Calculated properties

* barium beryllium oxide BaBeO2 (space group Cmce, No. 64): PBEsol ΔSCF, scaled to measurement energy of the first 4f→5d absorption band of Ce³⁺ 3.48 eV, emission energy Eem of the 5d → 4f transition of Ce³⁺ 2.93 eV
* Cs2LiLuCl6 (space group Fm-3m): PBEsol ΔSCF, scaled to measurement energy of the first 4f→5d absorption band of Ce³⁺ 3.60 eV, emission energy Eem of the 5d → 4f transition of Ce³⁺ 3.48 eV